Simulation summary

LDA+U predicts that GeSiO₄ (Cmmm) has a lowest Γ-point phonon frequency excluding acoustic modes (imaginary reported as negative) of 180.8 cm^-1.

SevenNet-l3i5 (machine-learned potential) gives monoclinic AlNbO₄ (-1.5% biaxial strain in the (001) plane) a lowest Γ-point phonon frequency excluding acoustic modes (imaginary reported as negative) of 117.1 cm^-1.

r2SCAN meta-GGA gives CaFe₂P₂ (I4/mmm) a lowest Γ-point phonon frequency excluding acoustic modes (imaginary reported as negative) of 190.5 cm^-1.

rVV10 predicts that ZrSn₃S₈ (P3̄m1) has a lowest Γ-point phonon frequency excluding acoustic modes (imaginary reported as negative) of 19.84 cm^-1.

MACE-MPA-0 (machine-learned potential) predicts that ScPb₂AsO₆ (P4/mmm) has a lowest Γ-point phonon frequency excluding acoustic modes (imaginary reported as negative) of -238.1 cm^-1.

MACE-MPA-0 (machine-learned potential) gives In₂Ga₃P₅ (R3m) a lowest Γ-point phonon frequency excluding acoustic modes (imaginary reported as negative) of 44.62 cm^-1.

SevenNet-0 (machine-learned potential) predicts that LuNbO₄ (P4̄m2) has a lowest Γ-point phonon frequency excluding acoustic modes (imaginary reported as negative) of -121.7 cm^-1.

PET-OMAD-S+D3(BJ) (machine-learned potential) predicts that an isolated sheet of Hf₃S₅Se has a lowest Γ-point phonon frequency excluding acoustic modes (imaginary reported as negative) of 47.85 cm^-1.

DFT (PBEsol) gives InGaAl₂O₆ (R3) (at 5 GPa) a lowest Γ-point phonon frequency excluding acoustic modes (imaginary reported as negative) of 162.8 cm^-1, a mean clamped-ion dielectric constant of 3.900, a directionally averaged long-wavelength refractive index of 1.975 and an extraordinary minus ordinary refractive index of -0.010.

DFT (PBEsol) gives an isolated sheet of ZrSSe a lowest Γ-point phonon frequency excluding acoustic modes (imaginary reported as negative) of 112.4 cm^-1.

DFT (PBEsol) gives CdZnTe₂ (P3m1) (-3% biaxial strain in the (0001) plane) a lowest Γ-point phonon frequency excluding acoustic modes (imaginary reported as negative) of 30.58 cm^-1.

MACE-MPA-0 (machine-learned potential) predicts that Ta₂NbN₃ (P6̄) has a lowest Γ-point phonon frequency excluding acoustic modes (imaginary reported as negative) of 80.82 cm^-1.

DFT-LDA predicts that BSbO₄ (I4̄) has a lowest Γ-point phonon frequency excluding acoustic modes (imaginary reported as negative) of 184.3 cm^-1.

PET-OMat-S (machine-learned potential) gives Fe5Ni (C2/m) a lowest Γ-point phonon frequency excluding acoustic modes (imaginary reported as negative) of 146.4 cm^-1.

DFT (PBE) gives HgZnSe₂ (P3m1) (at 1 GPa) a lowest Γ-point phonon frequency excluding acoustic modes (imaginary reported as negative) of 29.41 cm^-1.

MACE-MPA-0 (machine-learned potential) gives Pb₃HfTiO₇ (I4mm) a lowest Γ-point phonon frequency excluding acoustic modes (imaginary reported as negative) of -163.5 cm^-1.

DFT (PBEsol) predicts that LaScO₃ (R3̄c) (on the lattice of LaAlO3) has a lowest Γ-point phonon frequency excluding acoustic modes (imaginary reported as negative) of -127.0 cm^-1, a mean clamped-ion dielectric constant of 5.327, a directionally averaged long-wavelength refractive index of 2.308 and an extraordinary minus ordinary refractive index of -0.100. When LaScO3 (Pnma) is measured, the refractive index is 2.11 (film, ellipsometry at 400 nm).

PBE+D3(BJ) predicts that GaBNAs (P6̄m2) (-1% uniaxial strain along [11-20]) has a lowest Γ-point phonon frequency excluding acoustic modes (imaginary reported as negative) of 25.60 cm^-1.

DFT-LDA gives dhcp Al (+2.25% shear strain between [1-100] and [11-20]) a lowest Γ-point phonon frequency excluding acoustic modes (imaginary reported as negative) of 81.30 cm^-1.

SevenNet-0 (machine-learned potential) gives Li₂NbBiO₆ (R3) a lowest Γ-point phonon frequency excluding acoustic modes (imaginary reported as negative) of 99.80 cm^-1.

PET-OMAD-S (machine-learned potential) predicts that GaInPSb (Pmm2) has a lowest Γ-point phonon frequency excluding acoustic modes (imaginary reported as negative) of 56.16 cm^-1.

DFT (PBEsol) gives NaGa2 (I4/mmm) a lowest Γ-point phonon frequency excluding acoustic modes (imaginary reported as negative) of 80.03 cm^-1.

SevenNet-0 (machine-learned potential) gives LiInIr4O8 (F-43m) a lowest Γ-point phonon frequency excluding acoustic modes (imaginary reported as negative) of 55.77 cm^-1.

PET-OMat-S (machine-learned potential) gives HfTiW₂Si₄ (Pm) a lowest Γ-point phonon frequency excluding acoustic modes (imaginary reported as negative) of 93.57 cm^-1.

PBE+D3 gives paraguanajuatite (Bi₂Se₃) (at 1.5 GPa) a lowest Γ-point phonon frequency excluding acoustic modes (imaginary reported as negative) of 48.01 cm^-1.

SevenNet-l3i5 (machine-learned potential) predicts that Fe₃Ge (Pm3̄m) has a lowest Γ-point phonon frequency excluding acoustic modes (imaginary reported as negative) of 122.1 cm^-1.

DFT (PBEsol) gives Mg₂CdZnO₄ (P4/mmm) (-2% biaxial strain in the (110) plane) a lowest Γ-point phonon frequency excluding acoustic modes (imaginary reported as negative) of 108.7 cm^-1.

PET-MAD-S 1.6 (machine-learned potential) predicts that zinc-blende AlP (F4̄3m) (+2.4% biaxial strain in the (110) plane, other dimensions held) has a lowest Γ-point phonon frequency excluding acoustic modes (imaginary reported as negative) of 404.5 cm^-1.

SevenNet-0 (machine-learned potential) gives ZrSi₅N₈ (Pm) a lowest Γ-point phonon frequency excluding acoustic modes (imaginary reported as negative) of 57.65 cm^-1.

EAM (force field) predicts that TiCoAgAl (P4mm) (-3.6% biaxial strain in the (001) plane) (remark: doubtful: it relaxed to a cell whose proportions differ from the given one's by over 8%) has a lowest Γ-point phonon frequency excluding acoustic modes (imaginary reported as negative) of 83.54 cm^-1.

DFT (PBEsol) gives TiMoN₂ (P3̄m1) (at 10 GPa) a lowest Γ-point phonon frequency excluding acoustic modes (imaginary reported as negative) of 245.6 cm^-1.

DFT (PBE) predicts that Y₂MnSe₄ (Fd3̄m) has a lowest Γ-point phonon frequency excluding acoustic modes (imaginary reported as negative) of 46.02 cm^-1.